crystal & symmetry & case & theory & remark & result & experiment \\
\hline
Y3IrPtAgIn3 & P3 & neutral native In interstitial (In(i)), supercell size: 27 atoms, reference: pure elements & PBEsol & - & defect formation energy 2.16 eV & - \\
CrNi5(110) surface & P4/mmm & 8.6 Å thick film & r2SCAN+rVV10 & doubtful: the cells may be in different spin or electronic states, so their differences needn't come from the stated change & net spin moment 1.04 μ_B/atom & - \\
BaLaAl2Ge2(11-20) surface & P-3m1 & 6.4 Å thick film & r2SCAN+SOC & doubtful: it includes the strain energy of another functional's geometry & specific surface energy 0.91 J/m2 & - \\
Hf3CoGe2 & Pnma & - & HSE06 & - & density of states within about 0.4 eV of the Fermi energy 0.422 states/eV per atom & - \\
Bi2Sb4Se3Te6 & Cm & two-dimensional crystal, layer count 1 & HSE12s & - & theoretical lowest direct bandgap 1.271 eV; reciprocal of the direction-averaged inverse hole effective mass 0.271 m_e & - \\
Y4NbN5 & I4 & - & PET-OMat-S (machine-learned potential) & - & wavenumber of the lowest-lying optical phonon at the Brillouin zone centre (negative if imaginary) 50.45 cm-1 & - \\
SrCa2Zn3(110) surface & P4/mmm & 10.4 Å thick film & MACE-MPA-0 (machine-learned potential) & - & specific surface energy 0.52 J/m2 & - \\
MgInF5 & C2/c & substitutional Tl impurity at the In site (Tl(In)), sublattice concentration 1/4 & TASK & - & theoretical width of the largest electronic gap close to E_F 5.580 eV; theoretical energy of the lowest unoccupied state relative to the highest occupied state 5.580 eV & - \\
Nb2WMoSe8 & P3m1 & neutral Nb vacancy (site 2 of 2), 36-atom cell & rev-vdW-DF2 & - & density of states within about 0.4 eV of the Fermi energy 0.382 states/eV per atom & - \\
RbC(010) surface & Pnma & 4.7 Å thick film & PBEsol & - & E_vac − E_CBM 0.52 eV & - \\
TiRhAl5 & P4/mmm & neutral Ti vacancy (V(Ti)), supercell of 28 atoms & rVV10 & - & density of states within about 0.4 eV of the Fermi energy 0.373 states/eV per atom & - \\
potassium hexafluoroplatinate(V) & R-3m & - & PBEsol & - & elastic modulus C33 32.59 GPa; elastic modulus C44 6.21 GPa; Poisson's ratio (Hill) 0.316; longitudinal wave speed c_L in a polycrystal 2.414 km s⁻¹; shear sound speed (polycrystalline) 1.253 km s⁻¹; Θ_D (elastic) 168.3 K & - \\
V2NiRh & Cmcm & - & SG4 & - & theoretical E_gap 0.00 eV & - \\
lead metagermanate & Pm-3m & - & MACE-MPA-0 (machine-learned potential) & - & B_0 172 GPa & bulk modulus = 196 GPa (powder, Birch-Murnaghan fit to diamond-anvil-cell P-V data) \\
ordered Zr0.5Ti0.5PtPd2 & P4/mmm & - & HSE06 & - & theoretical E_gap 0.00 eV & - \\
La2AgP2O & C2/m & - & r2SCAN & - & volume per atom 21.2 Å³ per atom & - \\
YCo2SiP & I4mm & substitutional S impurity at the P site (S(P)), sublattice concentration 1/5 & HSE06 & - & density of states within about 0.4 eV of the Fermi energy 0.310 states/eV per atom; near-E_F spin polarization -1.17 %; cell spin magnetic moment 7.732 μ_B; maximum local spin moment 1.006 μ_B & - \\
ordered LiSrAs0.75P0.25 & Pm & - & PET-OMAD-S (machine-learned potential) & - & ΔH_f -1.04 eV atom⁻¹ & - \\
YIn2GaAl3N7 & Cm & - & HSE06 & - & crystallographic density D_x 5.258 g/cc; avg. NN distance r_NN 1.960 angstrom; cell parameter a 14.58 angstrom; b-axis lattice constant 3.299 angstrom; unit-cell parameter c 8.005 angstrom; β (conventional cell) 111.4 ° & - \\
ordered ZnS0.2Te0.8(100) surface & Imm2 & 4.2 Å thick film & vdW-DF2 & - & E_vac − E_VBM 5.78 eV & - \\
Li2TiN2 & P-3m1 & - & HSE06 & - & theoretical width of the largest electronic gap close to E_F 1.900 eV; theoretical energy of the lowest unoccupied state relative to the highest occupied state 1.900 eV & - \\
SrCa6Mg2 & P4/mmm & Y substituting for Ca (site 2 of 3), 1 in 24 & PBEsol & - & ΔE_sub 0.44 eV & - \\
Zr3Nb2Sn3 & P6_3/mcm & neutral Nb vacancy (V(Nb)), supercell of 32 atoms & HSE06 & - & density of states within about 0.4 eV of the Fermi energy 0.506 states/eV per atom & - \\
Np2Se5 & P42/nmc & (001) surface, 10.3 Å film & HSE06 & - & density of states within about 0.2 eV of the Fermi energy 0.134 states/eV per atom; near-E_F spin polarization 31.54 % & - \\
Ag5Cu4(100) surface & Fmm2 & 7.8 Å thick film & HSE06 & doubtful & density of states within about 0.2 eV of the Fermi energy 0.272 states/eV per atom & - \\
Sr3Pt4Zn4 & I-42m & neutral Zn vacancy (V(Zn)), supercell size: 33 atoms, reference: pure elements & HSE06 & doubtful: it includes the strain energy of another functional's geometry & defect formation energy 1.01 eV & - \\
MgZn2S3 & P31m & - & PBE0 & - & theoretical width of the largest electronic gap close to E_F 4.375 eV; theoretical energy of the lowest unoccupied state relative to the highest occupied state 4.375 eV & - \\
Sr3Au2SnPb3 & Cm & - & r2SCAN & - & longitudinal wave speed c_L in a polycrystal 2.764 km s⁻¹; shear sound speed (polycrystalline) 1.458 km s⁻¹; Θ_D (elastic) 155.6 K & - \\
HfZr3S8 & R-3m & - & TASK & - & theoretical E_gap 1.77 eV & - \\
ordered Mg0.5Cd0.5S(010) surface & Pmc2_1 & 14.1 Å thick film & HSE06 & - & E_vac − E_VBM 7.00 eV & - \\
Hf3TaS2Se6 & P2/m & neutral Hf vacancy (V(Hf)) (next to 4 S and 2 Se), supercell of 36 atoms & r2SCAN+D3(BJ) & - & mean radial displacement of the defect's first coordination shell (positive outward) 0.095 angstrom; largest displacement magnitude among host-lattice atoms 0.207 angstrom & - \\
V8Co & I4/mmm & - & PBEsol & - & volume per atom 12.5 Å³ per atom & - \\